Cu2Sc3Zn in P4/mmm
functional: LDA
formation energy per atom: -0.32 eV/atom

Ag3AlGa2S6 in P31m
functional: PBEsol
formation energy per atom: -0.53 eV/atom

3R-MoSe2 in R3m
functional: LDA
formation energy per atom: -0.68 eV/atom
experimental value: MoSe2 (P63/mmc): formation enthalpy -234.2 kJ/mol (powder, 298.15 K, fluorine-combustion calorimetry)

GaPd2Sr in R-3m
functional: PBEsol
formation energy per atom: -0.69 eV/atom

Al2Au2CuHf2Zn in P-4m2
functional: LDA
remark: doubtful: it includes the strain energy of another functional's geometry
formation energy per atom: -0.38 eV/atom

CaP2 in P21/m
functional: LDA
remark: doubtful: it includes the strain energy of another functional's geometry
formation energy per atom: -0.86 eV/atom

K3Cl2Br in P-3m1
functional: PBEsol
formation energy per atom: -1.96 eV/atom

Ga4P2AsSb in Pmm2
functional: SCAN
formation energy per atom: -0.31 eV/atom

Ge2NbTa2 in P4/mbm
functional: r2SCAN
formation energy per atom: -0.36 eV/atom

LaSi2SrZn2 in P-3m1
functional: LDA
formation energy per atom: -0.58 eV/atom

C2TaV2 in R-3m
functional: MACE-MPA-0 (machine-learned potential)
formation energy per atom: -0.57 eV/atom

BaO6RhSb in P312
functional: PBEsol
formation energy per atom: -1.56 eV/atom